body-centered cubic vanadium, +2.25% uniaxial strain along [111], other dimensions held by HISS → theoretical Eg 0.0 eV [lab value: unstrained V (Im-3m): band gap = 0 eV (a metal, no gap)]
intermetallic RuIr₈ [#139] by PBEsol → mean atomic volume 14 Å³ per atom
rock-salt zinc sulfide by PBEsol → B0 101 GPa [lab value: bulk modulus = 103.6 GPa (6-coordinate, high-pressure phase)]
yttrium bismuth sulfide Y₄BiS₃ [#139] by HSE06 → formation energy -1.8 eV per atom